First-principles data

r2SCAN+SOC run on Ti2Rh (I4/mmm, tetragonal), at p = 10 GPa finished: mean atomic volume = 14.4 A^3/atom
MACE-MPA-0 (machine-learned potential) run on PdIn (C2/m) finished: formation energy = -0.51 eV/atom; vs expt.: PdIn (Pm-3m): formation enthalpy = -122.8 kJ/mol (powder, 320 K, liquid-tin solution calorimetry)
r²SCAN run on hcp nickel (P63/mmc, hexagonal), -3% biaxial (10-10) strain at constant perpendicular cell length finished: lowest optical phonon frequency at Γ (imaginary shown as negative) = 113.9 cm⁻¹
MACE-MPA-0 (machine-learned potential) run on RbIrAsO6 (P312, trigonal) finished: bulk modulus B0 = 44 GPa